## AlBiTe in Pnma
HSE06 hybrid DFT results
theoretical minimum direct band gap: 1.592 eV
optical transition energy (median): 3.836 eV

## RaSrSTe in R3m
DFT-LDA results
theoretical minimum direct band gap: 2.031 eV

## tetragonal zirconium dioxide, shear strain of +2.25% between the [001] and [110] directions
HSEsol results
theoretical minimum direct band gap: 5.758 eV
experiment: ZrO2 (tetragonal, P42/nmc): smallest direct gap 5.87 eV (film, nanostructure, 5 nm layers in Al2O3 nanolaminate, Al2O3 absorption subtracted, optical transmission and reflection)

## ordered Hf0.25Ti0.25Zr0.5S2 in C2
DD-r2SCANH results
theoretical minimum direct band gap: 1.498 eV

## ordered Sn0.45Ge0.15Si0.4 in C2
B1WC results
theoretical minimum direct band gap: 0.483 eV

## ordered In0.75Ga0.25Sb in I-42m, uniaxial strain ∥ [110]: +1%
r2SCAN meta-GGA results
remark: doubtful: the gap is so narrow that the bands may be crossed or inverted
theoretical minimum direct band gap: 0.023 eV

## Rb2CaMgAs2 (rubidium calcium magnesium arsenide) in P-4m2
HSE06 hybrid DFT results
theoretical minimum direct band gap: 1.869 eV
polycrystalline shear modulus in the Voigt-Reuss-Hill approximation: 14.82 GPa
Hill Young's modulus EH: 37.15 GPa
second-order elastic constant C11: 54.37 GPa
second-order elastic constant C12: 12.31 GPa
second-order elastic constant C13: 14.93 GPa

## Ga4AlInN6 (gallium aluminum indium nitride) in Cmmm, uniaxial strain ∥ [001]: +0.8%
GW (G₀W₀@r2SCAN) results
theoretical minimum direct band gap: 2.593 eV

## krypton in Fm-3m
r2SCAN+D4 results
theoretical minimum direct band gap: 8.044 eV
experiment: Kr (solid, Fm-3m): band gap 11.6 eV (single crystal)

## SrTlO6I in P312
DFT-LDA results
theoretical minimum direct band gap: 1.535 eV

## WMo2S3Se3 in Cm
HISS+SOC results
theoretical minimum direct band gap: 1.833 eV

## ZnNbVO6 in Cm, +2% uniaxial strain along [100], other dimensions held
HSE06 hybrid DFT results
theoretical minimum direct band gap: 4.084 eV
strain-induced change in total energy: 2.422 meV/atom
applied uniaxial stress (σ > 0 for tension): 3.341 GPa

## Co2WSi3 (cobalt tungsten silicide) in P-4m2
HSE06 hybrid DFT results
theoretical minimum direct band gap: 0.897 eV

## Ba4AsTe2I in I4/mmm
GW (G₀W₀@r2SCAN) results
theoretical minimum direct band gap: 1.750 eV

## In2Ga5P5Sb2 in R3m
HSE06 hybrid DFT results
theoretical minimum direct band gap: 0.358 eV

## CdPbMg2O4 (cadmium lead magnesium oxide) in Pmm2
HSE06 hybrid DFT results
theoretical minimum direct band gap: 2.852 eV
optical transition energy (median): 7.245 eV

## SiGe7 in P-4m2, at 6 GPa
B3PW91 results
theoretical minimum direct band gap: 1.457 eV

## NaBaLaBr6 (sodium barium lanthanum bromide) in P3
vdW-DF2 results
theoretical minimum direct band gap: 2.875 eV

## C6Cl2N4S2 in P21/c, at 4 GPa
r2SCAN+D3(BJ)-ATM results
theoretical minimum direct band gap: 1.181 eV

## C4H8N12O6 in P21/c
PBEsol+D3(BJ) results
theoretical minimum direct band gap: 1.874 eV

## LuSbO4 in I41/amd
DD-PBE0 results
theoretical minimum direct band gap: 4.804 eV

## CaTiPb2O6 (calcium titanium lead oxide) in F-43m, constrained to the CaZrPb2O6 lattice
DFT-LDA results
theoretical minimum direct band gap: 1.323 eV

## Y3LuSc2O9 in P3m1, on the lattice of La3LuSc2O9
HSE06 hybrid DFT results
theoretical minimum direct band gap: 5.210 eV

## BeIn2SiN4 in I-42m
DD-r2SCANH results
theoretical minimum direct band gap: 2.835 eV

## CsYHgSe3 (cesium yttrium mercury selenide) in Cmcm
DFT (PBEsol) results
theoretical minimum direct band gap: 1.361 eV
experiment: band gap 2.54 eV (single crystal, (001) face, single-crystal optical absorption)

## MgHg3Se2Te2 in Cmm2, on the lattice of MgCd3Se2Te2
r2SCAN0 results
theoretical minimum direct band gap: 1.507 eV
optical transition energy (median): 5.051 eV

## yttrium scandate in Pnma
v2-sregTM results
theoretical minimum direct band gap: 4.682 eV

## La2Te2HF in P-6m2
TASK results
theoretical minimum direct band gap: 2.553 eV

## RbYO2 in P63/mmc, at 10 GPa
DFT (PBEsol) results
theoretical minimum direct band gap: 3.918 eV

## K3SeO4F in P-43m, constrained to the K3TeO4F lattice
TASK results
theoretical minimum direct band gap: 6.609 eV

## tetragonal silicon disulfide in I-42d, shear strain of +1.2% between the [110] and [001] directions
LMBJ results
theoretical minimum direct band gap: 4.264 eV

## H8NC3Cl in P2_1/c, uniaxial strain ∥ [010]: +2.4%
r2SCAN meta-GGA results
theoretical minimum direct band gap: 6.211 eV